Calculated properties

compound & symmetry & case & theory & remark & result & measured \\
\hline
CH$_3$CHO on δ-Ni$_2$Si(100), Ni-terminated, in the b < a < c axis setting & - & - & detailed balance with unit sticking on optB88-vdW//rev-vdW-DF2 & the same calculation in rev-vdW-DF2 missed its lab check on binding energies & base-10 logarithm of the desorption rate constant in s⁻¹ at 200 °C 6.8; base-10 logarithm of the desorption rate constant in s⁻¹ at 300 °C 8.4; base-10 logarithm of the desorption rate constant in s⁻¹ at 400 °C 9.5 & - \\
decomposition of adsorbed NiO(acac) to adsorbed Ni(acac) and an adsorbed O atom on Ni(111) & - & acac: acetylacetonate & RPBE//rev-vdW-DF2 & this method puts whole depositions too far uphill & reaction energy E$_{rxn}$, non-interacting separate adsorbates -0.76 eV & - \\
gas-phase dissociative electron attachment e⁻ + MoO2(OEt) → MoO(OEt)⁻ + O & - & - & PBE0-D3(BJ)//ωB97X-D3(BJ) & not checked against measurements & thermochemical onset at 0 K 5.35 eV & - \\
amorphous InGaZnO$_4$ & - & O atom (bonded to 1 In, 1 Ga and 1 Zn; 3.65 Å from the defect) at interstitial H (charge -1; as H on metal; nearest metals Ga at 1.7 Å, Zn at 1.7 Å, Zn at 2.8 Å, Ga at 3.1 Å and Zn at 3.2 Å) & HSE06 on r2SCAN geometries & such values missed their lab check; a learned potential made the glass; usually not the lowest form at this charge; the sign means little, as η is near 1 & nuclear quadrupole coupling constant C_Q of ¹⁷O -4.89 MHz & - \\
Ge-substituted InP (F-43m, 3.12% Ge occupancy on the P site, 6.1×10²⁰ cm⁻³) & - & periodic array of neutral dopants, at the undoped r2SCAN+rVV10 lattice, no spin-orbit coupling & r²SCAN & not checked against measurements & VBM shift upon doping, with host-core alignment 0.172 eV; VBM spectral weight 85 %; Ge contribution to the valence band maximum 9.7 %; energy shift of the bottom of the conduction band on doping, with the cores of the host atoms lined up 0.066 eV; conduction-band-edge spectral weight after doping 98 %; Ge contribution to the conduction band minimum 1.0 % & - \\
gas-phase dissociation OEt → MeCHO + H & - & parent molecule: ethoxyl radical & CCSD(T)//ωB97X-D3(BJ) & not checked against measurements; a structure keeps a stray imaginary mode & BDE(0 K) 0.64 eV & - \\
amorphous SiO$_2$ film surface with an areal OH density of 4.1/nm² & - & reaction benzotriazole → C6H4N3* + H* (by N-H scission, opening one of the surface's Si-O bonds), 1.45 nm² cell, gas at 10 Pa & transition-state theory on ωB97M-V//r2SCAN+rVV10 & r2SCAN+rVV10 missed its lab check on sticking probabilities; one patch of a glass that a learned potential made; the slab has a lower form; with estimated vibrations & decadic logarithm of the rate coefficient in s⁻¹ for reaction out of the adsorbed state at 250 °C -5.9 & - \\
Al$_2$O$_3$ on InGaZnO$_4$ (both amorphous) & - & O atom (bonded to 1 Ga at 1.87 Å, 2 Zn at 2.04 to 2.17 Å and 1 In at 2.17 Å; 3.5 Å from the defect's centre; 4.1 Å into the amorphous InGaZnO4 from the interface) at interstitial H (charge +1; 4.7 Å into the amorphous InGaZnO4 from the interface) in a stack & PBEsol ΔSCF on HSE06 geometries & atoms' shifts narrowly missed their lab check; one small model of the interface; includes a wider rearrangement of the stack & final-state contribution to the O 1s core-level shift relative to the same atom without the defect -0.02 eV & - \\
amorphous HfO$_2$ film surface with an areal OH density of 6.7/nm² & - & MoO2Cl2 adsorbed on a full inhibitor layer of butanethiol (bound by BuSH + OH* → C4H9S* + H2O; 3.3 per nm²), less one molecule per cell,, 1.19 nm² cell & transition-state theory on ωB97M-V//r2SCAN+rVV10 & not checked against measurements; one patch of a glass that a learned potential made; with estimated vibrations & Arrhenius E$_{des}$ for intact molecular desorption at 400 °C 1.24 eV; log10[k$_{des}$,mol (s⁻¹)] at 250 °C 6.3; log10[k$_{des}$,mol (s⁻¹)] at 400 °C 9.0; log10[k$_{des}$,mol (s⁻¹)] at 550 °C 10.6 & - \\
TS1 for Ge–Sn bond cleavage in Ge(OH)$_3$-SnH$_3$ (GeSn cluster model) by aqueous OH⁻ & - & 3 further explicit waters, etchant at 1 mol/L, associative path; at this point: Ge-O forms & ωB97M-V/SMD//B3LYP-D4 & - & Wiberg bond order between the central Ge and the leaving Sn 0.87; IAO partial charge of the central Ge 1.24 e; IAO atomic charge on the departing Sn atom 0.54 e; Ge-O WBO (bond being formed) 0.19 & - \\
an isolated pair of neutral He and B atoms & - & lowest electronic state found, relative to the separate atoms & scalar-relativistic CCSD(T) & not checked against measurements & potential energy of interaction with the atoms 0.05 Å apart 2223.4 eV; potential energy of interaction with the atoms 0.07 Å apart 1445.7 eV; potential energy of interaction with the atoms 0.1 Å apart 892.4 eV; potential energy of interaction with the atoms 0.125 Å apart 650.6 eV; potential energy of interaction with the atoms 0.15 Å apart 497.6 eV; potential energy of interaction with the atoms 0.2 Å apart 318.3 eV & - \\
protonolysis reaction InCl$_3$(g) + N$_2$H$_4$(g) → In(NH$_2$NH)Cl$_2$(g) + HCl(g) & - & - & collision-limit rate theory on CCSD(T)//ωB97X-D3(BJ) & the same calculation in ωB97M-V missed its lab check on rates; no saddle was found, and the real rate may be far lower; the pair may be trapped as a complex & upper limit to log₁₀ k at 100 °C (high-pressure limit, k in cm³ molecule⁻¹ s⁻¹) -21.6; upper limit to log₁₀ k at 200 °C (high-pressure limit, k in cm³ molecule⁻¹ s⁻¹) -19.0; upper limit to log₁₀ k at 300 °C (high-pressure limit, k in cm³ molecule⁻¹ s⁻¹) -17.3; upper limit to log₁₀ k at 400 °C (high-pressure limit, k in cm³ molecule⁻¹ s⁻¹) -16.1 & - \\
Ta-doped 180° (010) domain wall (Ta on the Hf site) in the polar orthorhombic Pca2_1 phase of HfO$_2$ & - & with the tetragonal pattern kept and the polar layers in register, charge +1, defect at (0, 0, 0) of the non-polar parent's cell, one defect per 53 Å² of wall, wall moving with oxygen staying in its cation tetrahedron & r2SCAN+rVV10 & not checked against measurements & activation energy for motion of an equal area of pristine domain wall 0.264 eV & - \\
reaction Ru(EtCp)2* + O* → Ru(cyclo[C(CHCH3)CHCHCHCH])(EtCp)* + OH* on Ru(10-11) & - & - & harmonic transition-state theory on rev-vdW-DF2 & this method missed its lab check on barriers; a lower path, on which other bonds change too, may exist; the barrier may be too low, as DFT didn't follow the whole path & log10 of the forward rate constant in site⁻¹ s⁻¹ at 200 °C and unit coverages -2.5; log10 of the forward rate constant in site⁻¹ s⁻¹ at 300 °C and unit coverages 0.3; log10 of the forward rate constant in site⁻¹ s⁻¹ at 400 °C and unit coverages 2.2; log10 of the reverse rate coefficient in s⁻¹ per surface site at 300 °C, for unit coverages of the reacting species -20.1 & - \\
aqueous cleavage of the Si-O bond of Si(OH)-O at a corner of the cage Si4O6, whose other corners bear H (a cluster model of SiO2) by water & - & 3 further explicit waters, in pure water, associative path & ωB97M-V/C-PCM//B3LYP-D4 & this method missed its lab check & Gibbs energy change ΔG for forming the prereaction complex from the separated reactants at 25 °C 16.1 kJ/mol; first transition-state free energy referenced to the reactants at infinite separation (silicon–oxygen bond formation, 25 °C) 37.0 kJ/mol; Gibbs free energy of the first intermediate (adduct) relative to the separated reactants at 25 °C 32.6 kJ/mol; relative free energy at 25 °C of the adduct formed as the second intermediate, with the sum of the isolated reactants set to zero 54.6 kJ/mol; G$_{rel}$ of the 3rd TS (Si–O bond scission with H transfer, T = 25 °C, zero at isolated reactants) 72.0 kJ/mol; Gibbs free energy of the product complex relative to the separated reactants at 25 °C -55.6 kJ/mol & - \\
Si(100)-(2×1):H with H–Si–Si–H dimers & - & surface Si atom (bonded to H and 2 Si, and to C of the adsorbate; 0.1 Å above the adsorbate-free surface's top heavy atom) beside reacted GaMe3 (split into C2H6Ga (on Si) and CH3 (on Si)), coverage 0.85 per nm² & HSE06 ΔSCF on r2SCAN+rVV10 geometries & its lab check passed, but had no case like this; other products may be lower & Si 2p3/2 BE (vs. E$_{vac}$ of the adsorbate-free surface, one-point calibration to experiment) 104.44 eV; silicon 2p3/2 core-electron binding energy shift (ΔCEBE) from the same level in the substrate 0.53 eV & - \\
substitutional W on the Ru site in amorphous Ru$_{37}$Ta$_{37}$N$_{26}$ & - & mean over sites & PBEsol on r2SCAN geometries & not checked against measurements; a learned potential made the glass; only 2 sites gave a value & E$_{sub}$ (vs. bulk W and bulk Ru) 0.59 eV & - \\
cyclo[C(CC)CCHCHCH]* → CCHCHCHCCC* on the Al/Ni-terminated (110) surface of NiAl & - & - & harmonic transition-state theory on RPBE//rev-vdW-DF2 & - & decadic logarithm of the forward rate coefficient in s⁻¹ at 200 °C -0.8; decadic logarithm of the forward rate coefficient in s⁻¹ at 300 °C 1.7; decadic logarithm of the forward rate coefficient in s⁻¹ at 400 °C 3.5; log10 of the reverse rate constant in s⁻¹ at 300 °C 7.0 & - \\
the 180° domain wall on (100) in tetragonal BaTiO3 & - & at -3% biaxial strain across the polar axis & r²SCAN & not checked against measurements & wall energy 43.7 mJ/m²; domain-wall migration barrier per unit area 260.0 mJ/m²; domain-to-domain polarization change, ΔP 120.5 μC cm⁻² & - \\
Pca2_1 Hf$_{0.5}$Zr$_{0.5}$O$_2$ (011) slab in vacuum (8 cation layers) & - & polar axis c, Hf and Zr in alternate planes, with 2 × (F⁻ added on the positive face and O replaced by F on the negative face) per 37 Å² cell, faces named by its polarization as cut & r2SCAN+rVV10 & not checked against measurements; the film left that phase as it relaxed, and what it became depends on the search & surface excess energy per unit area, averaged over the top and bottom surfaces and referenced to the crystal and free HF and H$_2$O at 0 K 0.816 J m-2; formation energy relative to bulk monoclinic P21/c and gas-phase HF and H$_2$O at 0 K 277.3 meV per cation; vacuum level (VL) offset of the +P face with respect to the −P face 0.00 eV & - \\
hydroxylated monoclinic ZrO$_2$ ($\bar{1}$11) surface with a bridging OH density of 4.5 nm⁻² & - & reaction C6H11O* + H2O → C6H12O + OH* at a full inhibitor layer of 3-hexyne (bound by hexyne + H* → C6H11*; 3.0 per nm²), 1.33 nm² cell, gas at 10 Pa & transition-state theory on HSE06-D3(BJ)//r2SCAN+rVV10 & r2SCAN+rVV10 missed its lab check on layers' densities and losses; the top comes before the co-reactant splits & log10(net TOF / s⁻¹) at 150 °C, without competing reactions -6.2; log10(net TOF / s⁻¹) at 250 °C, without competing reactions -4.2; log10(net TOF / s⁻¹) at 350 °C, without competing reactions -3.4; log10(net TOF / s⁻¹) at 450 °C, without competing reactions -2.8 & - \\
hexagonal Pd$_2$Ge & - & r2SCAN structure & r2SCAN+SOC + Boltzmann transport with a constant mean free path & the same calculation in r2SCAN missed its lab check; the mean Hall coefficient's sign depends on the scattering that is assumed & 295 K ordinary Hall coeff. (low field, B along a, − for electrons, + for holes) 4.93 ×10⁻¹⁰ m³/C; normal Hall coefficient at 295 K in a weak magnetic field parallel to c (negative for n-type conduction) -3.27 ×10⁻¹⁰ m³/C; directionally averaged low-field Hall coefficient R$_0$ at T = 295 K 2.19 ×10⁻¹⁰ m³/C & - \\
alpha-Al2O3 & R-3c & P on Al's site, net spin 1 μB at charge -1 and 0 μB at charge -2 & HISS + one-dimensional multiphonon theory with HSE06 coupling & such values missed their lab check badly, and real capture can be far faster & electron capture cross section by direct multiphonon emission at room temperature for the defect in charge state -1 4.7e-19 cm² & - \\
the reaction NHN* → N2* + H* on Mo(110) & - & - & rev-vdW-DF2 & - & d$_{TS}$(N-H), breaking bond 1.43 Å; imaginary frequency of the transition state (magnitude, rigid slab) 1277 cm⁻¹; net Bader charge of the adsorbate at the transition state -1.39 e; zero-point energy correction to the forward activation energy -0.19 eV & - \\
substitutional Cl on the O site in amorphous Ga-Zn-O (Ga:Zn = 1:5) & - & at an O site originally bonded to Ga at 1.82 Å, Zn at 1.94 Å, Zn at 2.07 Å, Zn at 2.11 Å, Fermi level at the conduction band minimum, against ½Cl2 and ½O2 & r²SCAN & a learned potential made the glass; not checked against measurements; one site in one model; the ion has left its site, so it's more like an interstitial near a neutral vacancy & formation energy at charge -1 2.35 eV & - \\
BaIrIn$_4$ & Pmma & axes b < c < a & r²SCAN & - & length of lattice vector a 8.696 Å; b 4.419 Å; unit cell dimension c 8.013 Å & a = 8.642, b = 4.396, c = 7.906 Å (273 K, diffraction, on the paper's own axes) \\
4-layer stack of H-MoTe2 in AbA BcB CaC BcB stacking & - & sites lettered from the bottom, anions in capitals & r2SCAN+rVV10 & - & out-of-plane distance between the interfacial atomic planes of layers 1 and 2 from the bottom 3.567 Å; out-of-plane distance between the interfacial atomic planes of layers 2 and 3 from the bottom 3.563 Å; out-of-plane distance between the interfacial atomic planes of layers 3 and 4 from the bottom 3.568 Å & - \\
Br in place of one Si atom in the top plane of the Si-terminated MnP-type RhSi(011) surface & - & axes b < a < c & rev-vdW-DF2 & - & vertical position of Br above the clean surface's outermost atoms 0.73 Å; shift of Br from its lattice site 0.73 Å; distance between Br and the closest Rh atom 2.66 Å; distance between Br and the closest Si atom 3.03 Å; net charge on bromine (Bader partitioning) -0.28 e; max. host atom displacement 0.08 Å & - \\
dissociation of adsorbed AlH$_2$(acac) into adsorbed AlH$_2$ and adsorbed acetylacetonate on the (111) surface of Cu & - & acac: acetylacetonate & RPBE//rev-vdW-DF2 & only an estimate, as no saddle converged; further bonds break past the saddle & transition-state energy relative to the adsorbed reactant 2.50 eV; E$_{TS}$ relative to the gas-phase reactant 2.24 eV & - \\
(Ca, Hf)-codoped w-GaN with Ca on 16.7% and Hf on 16.7% of cation sites & - & (0001) film at -2% biaxial strain, one quasi-random Ga32Ca8Hf8N48 cell & r2SCAN+rVV10 & not checked against measurements & c-axis longitudinal acoustic velocity with piezoelectric stiffening 6.49 km s⁻¹ & - \\
SrAu$_2$Sn$_2$ & P4/nmm & r2SCAN structure & r2SCAN + Boltzmann transport with a constant relaxation time & this method missed its lab check on Hall coefficients for a constant mean free path & 295 K ordinary Hall coeff. (low field, B along a, − for electrons, + for holes) 6.00 ×10⁻¹⁰ m³/C; normal Hall coefficient at 295 K in a weak magnetic field parallel to c (negative for n-type conduction) -1.55 ×10⁻¹⁰ m³/C; directionally averaged low-field Hall coefficient R$_0$ at T = 295 K 3.48 ×10⁻¹⁰ m³/C & - \\
the reaction CH3NH* → CH3N* + H* on Si-terminated PtSi(011) (axes b < a < c) & - & - & RPBE//rev-vdW-DF2 & not checked against measurements; the surface itself rearranges & reaction energy E$_{rxn}$, non-interacting separate adsorbates 0.68 eV & - \\